Simulation summary

Calculations on the (11-20) face of Cd2HgZn2S5 (R3m) (4.0 Å thin film) with r2SCAN yield a calculated VBM–CBM gap of 2.46 eV.

Calculations on a film with its surfaces parallel to the (110) planes of ScRu (approx. thickness 9 Å, Al instead of the outermost Sc) with PBE yield a calculated VBM–CBM gap of 0.00 eV.

Calculations on the (11-20) surface of In2AsSb (R3m) (4.5 Å film) with PBE+D3(BJ) yield a calculated VBM–CBM gap of 1.30 eV. In experiments on InAs0.50Sb0.50 (alloy, zinc blende, F-43m), the band gap is 0.11 eV (film, 5 K, magneto-infrared transmission).

With HSE06@PBE, we obtain for Zn4S3Se (Cm) a calculated VBM–CBM gap of 2.73 eV.

Calculations on the (110) face of B3 AlAs (22.3 Å thin film) with HSE06@PBE yield a calculated VBM–CBM gap of 1.64 eV. Experiment gives bulk AlAs (F-43m) a band gap of 2.16 eV (298 K).

Calculations on a 2D sheet of Sn2SSe with PBE yield a calculated VBM–CBM gap of 1.01 eV.

With HSE06@PBE, we obtain for a film with its surfaces parallel to the (10-10) planes of BaCl2 (approx. thickness 14 Å, F instead of the outermost Cl) a calculated VBM–CBM gap of 6.23 eV.

With LDA, we obtain for the (001) face of CoNiSi4 (C2/m) (12.9 Å thin film) a calculated VBM–CBM gap of 0.00 eV.